Calculated properties

crystal  space group  system  expt.  method  remark  result
monoclinic In2Sb2TeS3Se2  Pm, #6  -  -  PBEsol+D3(BJ)  doubtful: it includes the strain energy of another functional's geometry  ΔHf -0.24 eV/atom
BaSrLa2Se6  Cm  -  -  r²SCAN  -  ΔHf -2.00 eV/atom
cubic MgPdTe  F-43m, #216  -  -  PBEsol  -  density ρ 6.781 g/cm³; mean nearest-neighbor separation 2.739 Å; unit-cell edge length a 6.325 Å; average distance from the Pd site to its 8 nearest neighbors 2.739 Å
wurtzite cadmium selenide  -  ε_biax = +1% in the (10-10) plane  -  Stillinger-Weber (force field)  -  lowest Γ-point phonon frequency excluding acoustic modes (imaginary reported as negative) 73.02 cm⁻¹
rhombohedral CdAl4P4Te  R3m, #160  -  -  LDA  -  mean atomic volume 22.1 Å³/atom
La2O2Se  I4/mmm  -1% biaxial strain in the (001) plane  -  PBEsol  -  strain-induced change in total energy 2.470 meV atom⁻¹; average of the two in-plane principal stresses (tension taken as positive) -1.897 GPa
monoclinic In2AlGaP2Sb2  Cm, #8  ε_biax = -1.6% in the (010) plane  -  PBEsol  -  calculated bandgap 0.52 eV
LaFe2Si2  I4/mmm  -  -  PBEsol  -  mean atomic volume 15.7 Å³/atom
tetragonal Ga4PAs2Sb  I-4, #82  -  -  GFN1-xTB (tight binding)  without LO-TO splitting  top zone-centre optical mode 292 cm⁻¹
L10 AuCu  -  uniaxially strained by +1% along [110]  unstrained AuCu (P4/mmm): volume = 14.39 Å³/atom (diffraction)  PBEsol  -  mean atomic volume 14.2 Å³/atom
tetragonal Cd3SnSe4  I-42m, #121  uniaxially strained by -2% along [100]  -  LDA  -  strain-induced change in total energy 0.502 meV atom⁻¹; uniaxial stress (tension positive) -0.260 GPa
rhombohedral Sr2SeTe  R-3m, #166  -  -  r2SCAN+rVV10  -  mean atomic volume 33.6 Å³/atom
trigonal Hf3SSe4Te  P3m1, #156  uniaxially strained by -0.5% along [11-20]  -  LAK  -  near-Fermi-level density of states (DOS, window half-width ≈ 0.2 eV) 0.145 states/eV per atom
rhombohedral Sc2PbSnO6  R3, #146  ε_biax = +2% in the (0001) plane  -  r²SCAN  -  lowest Γ-point phonon frequency excluding acoustic modes (imaginary reported as negative) 77.61 cm⁻¹
orthorhombic Y2PdAuAl4  Amm2, #38  -  -  PBEsol  -  B0 104 GPa
SbAlF6  R-3  -  -  r²SCAN  -  density ρ 4.029 g/cm³; mean nearest-neighbor separation 1.861 Å; c lattice constant 13.99 Å; average distance from the Sb site to its 6 nearest neighbors 2.213 Å
rhombohedral ZnHfO3  R3c, #161  lattice parameters set to ZnGeO3 values  -  r²SCAN  -  low-frequency dielectric constant 12.9
brownmillerite Sr2In2O5  Ima2, #46  ε_biax = -2.4% in the (100) plane  -  r²SCAN  -  low-frequency dielectric constant 13.0
trigonal In2WO6  P-31m, #162  -  -  LDA  -  B0 218 GPa
open-framework silicon (Si24)  -  -  bulk modulus = 91 GPa (powder, synchrotron X-ray diffraction in a diamond anvil cell)  r²SCAN  -  B0 85 GPa
trigonal LaTiBiO6  P312, #149  -  -  PBEsol  -  elastic stiffness c33 144.7 GPa; elastic stiffness c44 52.54 GPa; Poisson's ratio (Voigt–Reuss–Hill average) 0.340; polycrystalline longitudinal elastic wave velocity vl 5.445 km s⁻¹; transverse elastic wave velocity in the polycrystal 2.680 km s⁻¹; θD^el 370.3 K
orthorhombic Nb5Ag  Cmmm, #65  -  -  HSE06  without LO-TO splitting  top zone-centre optical mode 235 cm⁻¹
Hg4Zn2S3Se3  P3m1  -2.25% biaxial strain in the (0001) plane  -  revPBE0  -  calculated bandgap 1.01 eV
Sc4HfNbCo6  I4/mmm  -  -  r²SCAN  -  lowest Γ-point phonon frequency excluding acoustic modes (imaginary reported as negative) 93.08 cm⁻¹